r2SCAN+U predicts that Cu₂₆Sr₃O₁₆ [R32] has a ρ of 5.59 g/cm3 and a formation energy with respect to competing phases of 42 meV/atom.
DFT-r2SCAN gives Ba3Ti3O6(BO3)2 [P-62m] an ion-clamped dielectric constant (r²SCAN) of 4.59.
DFT-HSE06 gives K₂WO₆Te [P2₁/m] a V/N of 18.4 Å3/atom.
Boltzmann equation in r2SCAN gives LiAgIn2Te4 [P2221] a κL,max/κL,min at 300 K (r2SCAN, BTE) of 1.16, a κ_lat along the lowest-conductivity axis (T = 300 K, BTE, r²SCAN) of 1.96 W/mK, an average frequency-normalised phonon broadening at 300 K at the r2SCAN level of 2.5 % and an average lattice thermal conductivity at 300 K from the Boltzmann transport equation with r2SCAN of 2.13 W/mK.
r2SCAN+rVV10 predicts that the (152) CuPrCsTe₃ surface [Cmcm] has a specific surface energy of 0.38 J m⁻².
DFT-r2SCAN gives scheelite-type WPbO₄ (temperature: 300) a κL along the highest-κ direction at 300 K (r2SCAN, BTE) of 1.44 W/mK, a mean κ_lat at 300 K with no phonon–isotope scattering (r2SCAN phonon BTE) of 1.42 W/mK, a proportion of heat-carrying phonon scattering due to four-phonon interactions in an r2SCAN BTE calculation at 300 K of 16.8 %, a phonon mean free path at 50% cumulative lattice thermal conductivity at 300 K (BTE, r2SCAN) of 3.1 nm, a lattice thermal conductivity along the a axis at 300 K from the Boltzmann transport equation with r2SCAN of 1.44 W/mK and a κph(300 K) parallel to b from the Peierls–Boltzmann equation at the r²SCAN level of 1.44 W/mK.
DFT-r2SCAN predicts that the (120) surface of Be2TeSe [Pna21] has a specific surface energy of 0.43 J m⁻².
DFT-PBEsol gives PbLa₆Na [P4/mmm] a net magnetic moment μ of 0.00 μB/atom.
DFT-r2SCAN gives WAl₆O₁₂ [R3̄] a κL along the highest-κ direction at 300 K (r2SCAN, BTE) of 14.86 W/mK.
DFT-r2SCAN gives the (100) SiC₂ surface [P4₂/mmc] a specific surface energy of 1.27 J m⁻².
DFT-HSE06 predicts that In₂S₃ [R3̄c] has a V/N of 22.1 Å3/atom. When In2S3 (R-3c) is measured, the volume is 21.83 Å³/atom (diffraction).
DFT (LDA) predicts that Zr₅Sc₃N₈ [R3̄m] has a bulk modulus B of 261 GPa.